As measured, Cr2NiO4 (Fd-3m) has a saturation moment per atom of 0.0457 μB (spinel). When Cr2NiO4 [Fd-3m, No. 227] is calculated with PBE+U (remark: in its own antiferromagnetic order), the net moment is 0.00 μB/atom.

As measured, MnB2 (P6/mmm) has a saturation moment per atom of 0.0633 μB (AlB2 type). We ran BLYP on AlB2-type MnB2 [P6/mmm] (remark: in its own antiferromagnetic order) and found that its net moment is 0.00 μB/atom.

Measurements on Mg2EuSb2 (P-3m1) find a saturation moment per atom of 1.4 μB (trigonal CaAl2Si2-type, single crystal, in a saturating field, 1.8 K, isothermal magnetization up to 5.5 T). We ran r2SCAN+D4 on Mg2EuSb2 [P-3m1, No. 164] (remark: in its own antiferromagnetic order) and found that its net moment is 0.00 μB/atom.

We ran r2SCANh on Cu2CoSnS4 [I-42m] (remark: in its own antiferromagnetic order) and found that its net moment is 0.00 μB/atom.

We ran vdW-DF3-opt2 on helvine (Mn4Be3Si3O12S) (remark: in its own antiferromagnetic order) and found that its net moment is 0.00 μB/atom.

As measured, Fe5Tb3O12 (Ia-3d) has a saturation moment per atom of 0.91 μB (garnet). When TbIG (Fe5Tb3O12) is calculated with AM05 (remark: 4f moments left out), the net moment is 0.25 μB/atom.

When Mn2ZnO4 [I41/amd, No. 141] is calculated with PBE0 (remark: in its own antiferromagnetic order), the net moment is 0.00 μB/atom.

We ran r2SCAN+D4 on FeB-type LaSi [Pnma, No. 62] and found that its net moment is 0.22 μB/atom.